DFT results

Q: What does r²SCAN give for monoclinic Sr$_{2}$IrCd in Cm ((001) biaxial strain, ε = +0.75%)?
A: The softest optical mode frequency at q = 0 (negative if unstable) is 76.42 cm-1.

Q: What does GGA-PBEsol give for trigonal BaInO$_{6}$I in P312?
A: The bulk elastic modulus is 83 GPa.

Task: estimate the r2SCANh result for trigonal TlCdRhCl$_{6}$ in P312.
Answer: theoretical E$_{g}$ (direct) 3.073 eV

Q: What does HSE06 give for orthorhombic ordered Hg$_{0.5}$Mg$_{0.5}$Se in Pmc2$_{1}$?
A: The theoretical bandgap is 1.60 eV.

Q: What does WC give for Au3Cu in Pm-3m (-3% uniaxial strain along [111])?
A: The average volume per atom is 15.7 Å3/atom.
In experiments on unstrained Au3Cu (Pm-3m), the volume is 17.07 Å³/atom (diffraction).

Q: What does HSE12 give for hexagonal Zr$_{6}$NiGa$_{2}$ in P-62m?
A: The theoretical bandgap is 0.00 eV.

Q: What does GGA-PBEsol give for triclinic Ag$_{2}$Hg$_{4}$B$_{2}$Se$_{3}$S$_{5}$ in P1?
A: The isotropic aggregate V$_{P}$ is 3.690 km s⁻¹, the transverse acoustic velocity v$_{T}$ in polycrystalline form is 1.747 km s⁻¹ and the Debye temperature Θ$_{D}$ from the average sound velocity is 210.9 K.

Q: What does DD-r2SCANH give for cubic Mg$_{6}$NPSb$_{2}$ in Fm-3m (at the lattice parameters of Mg$_{6}$NPBi$_{2}$)?
A: The theoretical E$_{g}$ (direct) is 1.403 eV.

Q: What does HSE06 give for orthorhombic SrEuIr$_{4}$Ge$_{4}$ in Cmmm?
A: The average volume per atom is 18.7 Å3/atom.

Task: estimate the HSE06 result for VTa4 in R-3m.
Answer: theoretical bandgap 0.00 eV

Q: What does DD-RSH-CAM give for cubic K$_{2}$NaIrH$_{6}$ in Fm-3m?
A: The theoretical bandgap is 5.83 eV.

Task: estimate the r²SCAN result for monoclinic Sr$_{4}$O$_{3}$F$_{2}$ in C2/m.
Answer: formation energy per atom -3.32 eV per atom

Q: What does optB88-vdW give for monoclinic CsLiH$_{4}$N$_{2}$ in Pm?
A: The theoretical E$_{g}$ (direct) is 2.321 eV.

Q: What does PET-OMat-S (machine-learned potential) give for Ti3MoCu2 in P-3m1?
A: The softest optical mode frequency at q = 0 (negative if unstable) is 93.83 cm-1.

Task: estimate the r²SCAN result for tetragonal GaAl$_{4}$As$_{2}$P$_{3}$ in I-4m2 (remark: doubtful).
Answer: CBM effective mass 0.36 m₀

Q: What does r²SCAN give for rhombohedral CdIn$_{2}$SiO$_{6}$ in R3 ((0001) biaxial strain, ε = +0.75%)?
A: The softest optical mode frequency at q = 0 (negative if unstable) is 101.2 cm-1, the average high-frequency dielectric constant is 4.241, the zero-frequency electronic refractive index (directional average) is 2.059 and the optical birefringence (extraordinary minus ordinary) is -0.066.

Task: estimate the GGA-PBEsol result for trigonal Ta$_{2}$WV$_{2}$C$_{5}$ in P3m1 (remark: without LO-TO splitting).
Answer: highest optical phonon frequency at Γ 721 cm-1

Task: estimate the PET-OMAD-S (machine-learned potential) result for orthorhombic IrAl$_{7}$ in Cmmm (remark: without LO-TO splitting).
Answer: highest optical phonon frequency at Γ 381 cm-1

Task: estimate the GGA-PBEsol result for In3Ga2Al2As7 in R3m.
Answer: bulk elastic modulus 63 GPa

Q: What does r²SCAN give for cubic Ba$_{3}$InO in Pm-3m ((001) biaxial strain, ε = +2%)?
A: The density of states within about 0.2 eV of the Fermi energy is 0.922 states/eV per atom, the directionally averaged bare plasma frequency is 2.994 eV, the Drude ħω_p (ab-plane component) is 2.958 eV, the c-axis unscreened plasma energy is 3.065 eV, the ρ × λ (directional average) is 18.98 10⁻¹⁶ Ω m² and the ab-plane ρ × λ is 19.69 10⁻¹⁶ Ω m².

Task: estimate the GGA-PBEsol result for tetragonal SrMg$_{2}$Sn$_{2}$ in I4/mmm.
Answer: average volume per atom 27.6 Å3/atom

Q: What does vdW-DF give for tetragonal MgCd$_{2}$Hg$_{2}$Se$_{5}$ in I-4m2 (under uniaxial strain of -3.6% in the [110] direction)?
A: The E$_{strained}$ − E$_{unstrained}$ is 2.468 meV per atom and the σ$_{uniaxial}$ (tensile > 0) is -0.654 GPa.

Task: estimate the HSE06 result for MgC2 in P42/mnm.
Answer: theoretical E$_{g}$ (direct) 3.903 eV

Q: What does PET-MAD-S 1.6+D3(BJ) (machine-learned potential) give for NO2 in Im-3 (at 4 GPa)?
A: The softest optical mode frequency at q = 0 (negative if unstable) is 87.90 cm-1.